Simulation summary

compound  symmetry  case  functional  remark  result  experiment
Hg4SeTeS2  Pmm2  -  DFT-PBEsol  -  ΔE<sub>f</sub> -0.15 eV per atom  -
Co1 Cu1 Pt1(11-20)  P3m1  d<sub>slab</sub> = 5.3 Å  DFT-PBEsol  -  surface formation energy 2.20 J/m^2  -
ordered Hf<sub>0.25</sub>Zr<sub>0.25</sub>Ti<sub>0.5</sub>O<sub>2</sub>  C222  -  SevenNet-0+D3(BJ) (machine-learned potential)  -  average volume per atom 13.0 Å³ per atom  -
Ir1 O4 Ti1(100)  I-4m2  d<sub>slab</sub> = 7.7 Å  DFT-PBE  -  surface formation energy 0.58 J/m^2  -
ordered Si<sub>0.5</sub>Ge<sub>0.5</sub>  P3m1  P-on-Si substitution (site 4 of 6), 1 out of 18  DFT-PBE  doubtful  M<sub>tot</sub> per cell 0.000 μ_B; largest atomic spin magnetic moment 0.000 μ_B  -
ordered BiSbS<sub>1.5</sub>Te<sub>1.5</sub>  Cm  -  DFT (r2SCAN)  doubtful: the gap is so narrow that the bands may be inverted  hole effective mass m<sub>h</sub>* harmonically averaged over directions 0.158 m₀  -
NiAs-type SnCu  P63/mmc  neutral Sn vacancy, 32-atom cell, Cu-rich  DFT (r2SCAN)  doubtful: it includes the strain energy of another functional's geometry  formation energy E<sub>f</sub> 1.37 eV  -
Hf2ZrTiO8  I-42m  Sc substituting for Zr, 1 in 4  DFT-PBE  -  energy of substitution 2.56 eV  -
Ag3 Cu5 O4  P2/m  neutral Ag vacancy (site 2 of 3), 24-atom supercell  PBE+D3(BJ)  doubtful  M<sub>tot</sub> per cell 0.384 μ_B; largest atomic spin magnetic moment 0.037 μ_B  -
Co2 Ge3 Hf3(001)  Cmcm  d<sub>slab</sub> = 13.2 Å  DFT (r2SCAN)  doubtful: it includes the strain energy of another functional's geometry  surface formation energy 1.77 J/m^2  -
Al1 Cu1 Ni1  P3m1  -  DFT (r2SCAN)  -  a 2.649 Å; c-axis length 5.979 Å  -
ordered Mg<sub>0.2</sub>Zn<sub>0.8</sub>O  Cm  neutral Zn vacancy (site 1 of 4), 30-atom supercell  DFT-PBEsol  -  theoretical widest DOS gap near the Fermi level E<sub>F</sub> 1.306 eV; theoretical occupied-unoccupied gap 0.000 eV  Mg0.2Zn0.8O (wurtzite, P63mc): band gap = 3.58 eV (film, 300 K, UV-Vis transmittance and reflectance)
As5 In6 Sb1  P3m1  Ge-on-As substitution (site 1 of 5), 1 out of 15  DFT (r2SCAN)  -  a 4.349 Å; c-axis length 21.63 Å; mean dopant–neighbour distance over the 4 closest atoms 2.613 Å; relative change in mean atomic volume -0.282 %  -
rock-salt PbTe  Fm-3m  (110) surface, 9.1 Å film  PET-OMat-S (machine-learned potential)  -  surface formation energy 0.19 J/m^2  -
Bi2 Sb4 Se8 Te1  -  2D slab  DFT (r2SCAN)  -  E<sub>mix</sub> (reference: Bi<sub>2</sub>Sb<sub>4</sub>Te<sub>9</sub> and Bi<sub>2</sub>Sb<sub>4</sub>Se<sub>9</sub> sheets of the same type) 14.47 meV/atom  -
Ga2 In1 Se3  Cm  2D slab, number of layers: 1  PET-OMat-S+D3(BJ) (machine-learned potential)  -  ΔE<sub>f</sub> -0.46 eV per atom  -